DFT results

r2SCAN run on cubic Ge6 Ir7 Mg4 (Im-3m) finished: weighted surface energy of the Wulff shape = 1.59 J m⁻², flatness of the Wulff polyhedron = 1, crystal elongation from the Wulff construction = 1, sphericity of the equilibrium crystal shape = 0.97, formation energy at a particle size of 5 nm = -0.295 eV per atom
HSE06 run on Zn4AsS2Br (I-4) finished: calculated smallest valence-to-conduction band separation at the same k-point = 2.64 eV, calculated E_gap with SO coupling = 2.57 eV
r2SCAN run on (NH4)3KSn4F12 (R3) finished: magnetic moment = 0.00 μB/atom
r2SCAN run on orthorhombic Ge1 O4 V1 (Cmmm) finished: bulk modulus B = 262 GPa
HSE06 run on double perovskite Ba₂MgMoO₆ finished: calculated smallest valence-to-conduction band separation at the same k-point = 3.50 eV [expt.: band gap 2.7 eV (powder, diffuse reflectance)]
r2SCAN+rVV10 run on Ag2GeTe3 (Cc) finished: magnetic moment = 0.00 μB/atom
r2SCAN run on trigonal B32 F3 Mg8 Sc24 (P3m1) finished: flatness of the Wulff polyhedron = 3.14, relative area of the most exposed facet family in the Wulff construction = 54 %, weighted surface energy of the Wulff shape = 1.07 J m⁻², formation energy at a particle size of 5 nm = -0.737 eV per atom, sphericity of the equilibrium crystal shape = 0.75
r2SCAN+rVV10 run on orthorhombic B6 Li1 Si1 (Cmce) finished: magnetic moment = 0.00 μB/atom
r2SCAN run on Ni12Zn4C3 (Im-3m) finished: largest atom-resolved magnetic moment = 0.28 Bohr magnetons, volume magnetization μ_0M = 0.15 T, spin polarization ratio at the Fermi energy (absolute value) = 6 %, ferromagnetic stabilization energy relative to the lowest competing magnetic order = 8 meV per magnetic atom
the study of a defect (r2SCAN, against HSE06's band edges) run on reidite (ZrSiO4) (I41/a), interstitial Ag finished: formation energy of the defect with the Fermi level at mid-gap, under growth conditions that favour it = 7.62 eV, Ag_i formation energy (E_F at midgap, elemental Ag reference) = 7.62 eV
r2SCAN run on orthorhombic Al1 Ga1 Ni3 Si4 (Imm2) finished: mass density = 5.29 g/cm3, ΔE vs. competing phases = 14 meV atom⁻¹, cohesive energy = 4.77 eV per atom, D(E_F) = 0.20 per eV per atom
r2SCAN run on tetragonal Ge1 O6 Sn2 (P-42₁m) finished: calculated band-gap energy = 1.66 eV
PBE0 run on Na2Ca11Mg21Ga2O36 (P3m1) finished: volume = 10.7 Å³/atom
r2SCAN run on orthorhombic Cu1 K2 Se4 V1 (Fddd), neutral v_Cu finished: vacancy-induced change in total magnetic moment = 0.00 Bohr magnetons
r2SCAN run on Y2ZnSe4 (P63mc), neutral Se vacancy finished: vacancy-induced change in total magnetic moment = 0.00 Bohr magnetons
r2SCAN+rVV10 run on trigonal Bi1 Li1 Sr4 Te3 (P-3m1) finished: volume = 34.6 Å³/atom
PBEsol run on tetragonal indium phosphide (InP) (P4₂/mnm) finished: bulk modulus B = 59 GPa [expt.: InP (F-43m): bulk modulus 71 GPa (from measured elastic constants)]
r2SCAN run on Ba2Sc10Mg6Zr14SiC19 (P-3m1) finished: ΔH_f = -0.71 eV per atom
r2SCAN+rVV10 run on rhombohedral As1 Ge8 Sn1 (R-3m) finished: volume = 23.5 Å³/atom
HSE06 run on trigonal K1 Rh1 Se4 Zn2 (P-3m1) finished: volume = 22.9 Å³/atom
r2SCAN run on triclinic Li2 Mo3 S4 (P-1), neutral V_S, S-rich limit finished: E_f = 3.67 eV
PBEsol run on rhombohedral silver tantalate (AgTaO₃) (R-3c), neutral V_O, O-rich limit finished: E_f = 4.20 eV
r2SCAN run on orthorhombic Au1 Ca1 In1 Tl1 (Pmma) finished: calculated band-gap energy = 0.00 eV
HSE06 run on Rb2Cu2ThS4 (C2/m) finished: calculated band-gap energy = 2.11 eV
the study of a defect (r2SCAN, against HSE06's band edges, with one trapped carrier's self-interaction removed) run on tetragonal Ga2 K1 Na1 O4 (I-4), Mg_Ga finished: formation energy of the defect with the Fermi level at mid-gap, under growth conditions that favour it = 0.66 eV
HSEsol run on Sc23TaTe12S24 (Pmm2) (remark: the magnetic order is undecided) finished: largest atom-resolved magnetic moment = 0.76 Bohr magnetons, volume magnetization μ_0M = 0.02 T
PBEsol run on Sc₂AlC MAX phase, (10-11) facet finished: surface energy σ = 1.25 J m⁻²
r2SCAN run on hexagonal Ge1 Mn1 Pd1 (P-62m) finished: modulus of elasticity in shear = 34 GPa, Young's modulus = 93 GPa
r2SCAN run on Gd2Cr3O12 (Pba2) (remark: the magnetic order is undecided) finished: magnetic moment = 0.00 μB/atom
r2SCAN run on hexagonal Cl1 Fe2 Th2 (P6₃/mmc) finished: volume = 23.9 Å³/atom
DD-r2SCANH with spin-orbit coupling run on hexagonal K1 Se2 Ta1 (P6₃/mmc) finished: difference between the lowest direct and fundamental band gaps (E_dir − E_g) in DD-r2SCANH = 0.08 eV
HSE06 run on cubic Cu3 O6 W1 (Pa-3) finished: calculated smallest valence-to-conduction band separation at the same k-point = 3.50 eV